DFT results

Q: What does DFT (PBEsol) give for AuAg2Sn (P3m1)?
A: The V/N is 18.8 Å^3/atom.

Task: estimate the DFT-LDA result for VSeBr (P21/m) (at a pressure of 4 GPa) (remark: doubtful: it relaxed to a cell whose proportions differ from the given one's by over 8%).
Answer: V/N 18.2 Å^3/atom

Q: What does r²SCAN+D3(BJ) give for K2MgH3F (Immm) (-1% (001) biaxial strain)?
A: The V/N is 14.9 Å^3/atom.

Q: What does SCAN give for Ti2PtNiCu2Al2 (P-4m2)?
A: The V/N is 13.3 Å^3/atom.

Task: estimate the HSE12s result for In2Ga3P4As (R3m).
Answer: V/N 22.9 Å^3/atom

Task: estimate the r²SCANh+SOC result for FrBiBr6 (R-3).
Answer: V/N 37.6 Å^3/atom

Q: What does DFT (PBEsol) give for CaRhPtO6 (calcium rhodium platinum oxide) (P312)?
A: The V/N is 12.6 Å^3/atom.

Task: estimate the DFT-LDA result for VP4 (vanadium tetraphosphide) (C2/c).
Answer: V/N 15.2 Å^3/atom

Q: What does r2SCAN meta-GGA give for La4Cu3Ge (lanthanum copper germanide) (Pmm2) (+1.6% (001) biaxial strain)?
A: The V/N is 25.5 Å^3/atom.

Measurements on BN (F-43m) at ambient pressure find a volume of 5.91 Å³/atom (diffraction).
Q: What does rev-vdW-DF2 give for r-boron nitride (R3m) (at a pressure of 3 GPa)?
A: The V/N is 8.3 Å^3/atom.

Task: estimate the SG4 result for SrZn2Ge2 (strontium zinc germanide) (P-3m1).
Answer: V/N 22.1 Å^3/atom

Q: What does HSEsol give for Ca2HfTaSb4 (calcium hafnium tantalum antimonide) (P2/m)?
A: The V/N is 26.1 Å^3/atom.

Task: estimate the r²SCAN+SOC result for SnPb3C2Ge2 (Pmm2) (+1.6% (001) biaxial strain).
Answer: V/N 24.4 Å^3/atom

Q: What does r2SCAN meta-GGA give for Be3Mn3Se4Te2 (P3m1) (remark: not the ground state)?
A: The V/N is 23.0 Å^3/atom.

Task: estimate the HSEsol result for intermetallic Ta2NbWRu2 (Cmmm).
Answer: V/N 15.6 Å^3/atom

Q: What does r2SCAN meta-GGA give for intermetallic ScHfAl4 (F-43m)?
A: The V/N is 17.5 Å^3/atom.